HSE06 run on zircon-type LaVO4, Gd at the vanadium position, substitution level 1/6 finished: theoretical widest gap in the density of states around EF = 1.868 eV, theoretical energy gap between occupied and unoccupied states = 1.370 eV, total spin moment per cell = 5 μ_B, largest local spin magnetic moment μ_spin = 6.662 μ_B; vs experiment: undoped LaVO4 (monoclinic monazite, P21/c): band gap 3.5 eV (powder)
MEAM (force field) run on CoNi5 [P2/m] finished: mean atomic volume = 11.0 Å3/atom
LDA run on Ti3Zn2N [P4132, no. 213], (001) facet, thickness t = 10.1 Å (remark: doubtful: it includes the strain energy of another functional's geometry) finished: E_surf = 2.51 J m⁻²
r²SCAN run on Mg2AlIn3Te8 [C2] finished: theoretical band gap Eg = 1.08 eV